Simulation summary

Ta2YN2 (P-3m1) | r2SCAN meta-GGA | formation energy from the elements -1.2 eV atom⁻¹
Pb2GeSe4 (Ama2) | HSEsol | formation energy from the elements -0.5 eV atom⁻¹
Fe2Sr2O5 (P4/mmm) | r2SCAN meta-GGA | formation energy from the elements -2.4 eV atom⁻¹; vs expt.: Fe2Sr2O5 (Ima2): formation enthalpy -509.6 kcal/mol (298 K)
CsAsS2 (P21/c) | r2SCAN meta-GGA | formation energy from the elements -0.8 eV atom⁻¹
HfCrC (P4/nmm) | r2SCAN meta-GGA | formation energy from the elements -0.6 eV atom⁻¹
Ga8Pd3U3 (C2/m) | r2SCAN meta-GGA | formation energy from the elements -0.5 eV atom⁻¹
TiFe (P63/mmc) | r2SCAN meta-GGA | formation energy from the elements -0.1 eV atom⁻¹; vs expt.: TiFe (Pm-3m): formation enthalpy -45 kJ/mol, or -0.233 eV per atom (at 298 K, by solution calorimetry)
Sc4N2S3 (C2/m) | r2SCAN meta-GGA | formation energy from the elements -2.1 eV atom⁻¹
AlVTi3SiC2 (P3m1) | r2SCAN meta-GGA | formation energy from the elements -0.8 eV atom⁻¹
AgK2P (Cmcm) | HSE06 hybrid DFT | formation energy from the elements -0.4 eV atom⁻¹
Rh2Mn2B (I4/mcm), spin-restricted | r2SCAN meta-GGA | formation energy from the elements 0.5 eV atom⁻¹
CrAl2NiO6 (P1) | r2SCAN+U | formation energy from the elements -2.5 eV atom⁻¹
Ni4ScB2 (P42/mnm) | r2SCAN meta-GGA | formation energy from the elements -0.5 eV atom⁻¹
ScHgRbF6 (Pmmm) | r2SCAN+rVV10 | formation energy from the elements -3.1 eV atom⁻¹
tetragonal CsPb2Cl5 (I4/mcm) | DFT (PBE) | formation energy from the elements -1.4 eV atom⁻¹
AcON3 (I4/mmm) | r2SCANh | formation energy from the elements -1.3 eV atom⁻¹
FeBiSr2O6 (P21/c) | r2SCAN+U | formation energy from the elements -2.2 eV atom⁻¹
TiYGe (I4/mmm) | r2SCAN meta-GGA | formation energy from the elements -0.8 eV atom⁻¹
MnLi3F5 (Cc) | DFT (PBE) | formation energy from the elements -2.7 eV atom⁻¹
Au2Nb3Ta3 (R32) | r2SCAN meta-GGA | formation energy from the elements -0.1 eV atom⁻¹
antifluorite Na2Te | r2SCAN+rVV10 | formation energy from the elements -1.1 eV atom⁻¹; vs expt.: formation enthalpy -351.3 kJ/mol (298 K)
FeSm2SbO7 (Imma) | r2SCAN+U | formation energy from the elements -2.8 eV atom⁻¹
WScCl6 (Fm-3m) | r2SCAN+rVV10 | formation energy from the elements -1.5 eV atom⁻¹
KAgSe (P4/nmm) | DFT (PBE) | formation energy from the elements -0.7 eV atom⁻¹
Pb2LaClF6 (R3m) | r2SCANh | formation energy from the elements -3.2 eV atom⁻¹
Sn2Rb2O3 (R-3m) | DFT (PBE) | formation energy from the elements -1.4 eV atom⁻¹
Be3Sc2LiSi3 (P63/mcm) | r2SCAN meta-GGA | formation energy from the elements -0.4 eV atom⁻¹
half-Heusler SnGaLi (F-43m) | r2SCAN meta-GGA | formation energy from the elements -0.3 eV atom⁻¹
MnNi2O4 (Imma) | r2SCAN meta-GGA | formation energy from the elements -1.4 eV atom⁻¹
AgCsF3 (I4/mcm) | r2SCAN meta-GGA | formation energy from the elements -2.1 eV atom⁻¹
Co14Fe3Y2 (R-3m) | r2SCAN meta-GGA | formation energy from the elements -0.1 eV atom⁻¹
CsCoH3 (P63/mmc) | r2SCAN meta-GGA | formation energy from the elements -0.2 eV atom⁻¹